Calculated properties

body-centered tetragonal tin in I4/mmm / PET-OMat-S (machine-learned potential) / second-order elastic constant C44 4.03 GPa / Poisson's ratio νH in the Hill approximation 0.429 / longitudinal sound velocity vl (polycrystalline) 2.891 km s⁻¹ / polycrystalline transverse sound velocity 1.019 km s⁻¹ / elastic Debye temperature θD 113.7 K [experimental value: Sn (I41/amd): Poisson's ratio = 0.33 (293 K, annealed), longitudinal speed of sound = 3380 m/s (293 K), transverse speed of sound = 1.594 km/s (293 K), Debye temperature = 199 K (calorimetric, limit T to 0 K)]
Pb2AlNbO6 in P4/mmm, +1% (100) biaxial strain / GGA-PBE / strain energy Es 2.153 meV/atom / average in-plane normal stress (+ tensile, − compressive) 2.999 GPa
Li4MoFe3P4 in Amm2 / MACE-MPA-0 (machine-learned potential) / volume 14.1 Å³ per atom
titanium ditelluride, 2D sheet / RPBE / work function 4.65 eV
In2TeSe, 2D sheet / LDA (remark: doubtful) / ionization energy 5.44 eV
WMo5N6 in P-3m1 / GGA-PBE / formation energy per atom -0.38 eV/atom
Pb2SnS2Te in Imm2 / LAK (remark: doubtful) / me* 0.17 mₑ
SnCuO2 in Pm / MACE-MPA-0 (machine-learned potential) / Hill-averaged shear modulus GH 32.92 GPa / polycrystalline Young's modulus (Hill) 86.76 GPa
Al4PAs2Sb in R3m, -0.5% uniaxial strain along [0001] / r²SCAN / strain energy Es 0.250 meV/atom / uniaxial tensile stress (negative in compression) -0.670 GPa
tetratantalum hafnium pentacarbide in Immm, +1% axial strain in the [001] direction / GGA-PBE / volume 11.5 Å³ per atom
WMoS2Se2 in Pm, -1.5% (001) biaxial strain / GFN1-xTB (tight binding) (remark: doubtful: it relaxed to a cell whose proportions differ from the given one's by over 8%) / volume 17.4 Å³ per atom
ScAlO3 in I4/mcm / GGA-PBEsol / calculated band-gap energy 2.75 eV
indium bismuthide in Pmmn / GGA-PBEsol / lattice parameter a 5.549 Å / unit cell dimension b 6.201 Å / c-axis lattice parameter 3.370 Å / density 9.271 g cm⁻³ / nearest-neighbor distance averaged over all atoms 3.101 Å
nickel aluminum oxide spinel, -1.5% axial strain in the [110] direction / PET-OMat-S (machine-learned potential) / volume 9.7 Å³ per atom
Ru2PtNiGe4 in Pm, +2% axial strain in the [100] direction / GGA-PBEsol / volume 14.7 Å³ per atom
Co2Cu3Al2 in R3m / EAM (force field) / volume 12.9 Å³ per atom
CeB3C3 in R3m / PET-OMat-S (machine-learned potential) / min. optical phonon freq. at Γ (imag. as negative) -100.4 cm-1
Nb4Co7Cu in P2/m / GGA-PBE / lattice parameter a 4.750 Å / unit cell dimension b 4.793 Å / c-axis lattice parameter 6.746 Å / density 9.166 g cm⁻³ / nearest-neighbor distance averaged over all atoms 2.493 Å / lattice angle β of the conventional cell 90.70 deg
HgSbNI2 in Amm2 / rev-vdW-DF2 / calculated band-gap energy 1.22 eV
antimony arsenide in R3m, shear strain of +1.5% between the [11-20] and [0001] directions / r²SCAN / density of electronic states g(E) within roughly 0.2 eV on either side of the Fermi level 0.073 states/eV per atom / strain energy Es 0.632 meV/atom / τ 0.442 GPa
kesterite-type Cu2HgSnSe4, +2% (001) biaxial strain / PBEsol+D3(BJ) / volume 24.5 Å³ per atom [experimental value: unstrained Cu2HgSnSe4 (I-42m): volume = 24.25 Å³/atom (diffraction)]
In3GaO6 in R3, shear strain of +4.5% between the [11-20] and [0001] directions / CHGNet 0.3.0 (machine-learned potential) / strain energy Es 3.472 meV/atom / τ 2.023 GPa
InGaP2 in P3m1 / GFN1-xTB (tight binding) (remark: without LO-TO splitting) / highest-frequency Γ mode without LO–TO splitting 341 cm-1 [experimental value: InGaP2 (alloy, F-43m): highest zone-centre phonon = 372 cm⁻¹ (infrared transmission)]
FeNi2Sn3 in Cmmm / MACE-MPA-0 (machine-learned potential) (remark: without LO-TO splitting) / highest-frequency Γ mode without LO–TO splitting 241 cm-1
Ti2CN in Pmmn, +0.8% axial strain in the [010] direction / r²SCAN / volume 9.9 Å³ per atom
Zn2PI in P-6m2 / PET-OMAD-S (machine-learned potential) / formation energy per atom -0.14 eV/atom
fcc thallium metal / GGA-PBEsol / density of electronic states g(E) within roughly 0.2 eV on either side of the Fermi level 0.565 states/eV per atom / ⟨vF⟩ 11.21 10⁵ m/s
Rb2PtC2 in P-3m1 / LDA (remark: doubtful) / harmonic mean of the directional hole effective masses 0.302 mₑ
VW2NbS8 in Pmm2, -1.5% (010) biaxial strain / PBE+D3(BJ) / volume 17.0 Å³ per atom
selenium in C2/m / LDA / ⟨vF⟩ 6.017 10⁵ m/s
ZrSnTe in P4/nmm / rev-vdW-DF2 / volume 25.0 Å³ per atom
TiNiGe2Si2 in C2, at 5 gigapascals / GGA-PBEsol / longest Ti–X distance (X = first-shell neighbor) 2.730 Å / change in cell volume -3.637 %